LiCo2P3O10 (P21/m): calculated and measured properties

### Volume
| source | value | notes |
|---|---|---|
| r²SCAN+U | 10.87 Å³/atom | calculated |
| expt. | 10.77 Å³/atom | 293 K, diffraction |
| expt. | 11.24 Å³/atom | 298 K, diffraction |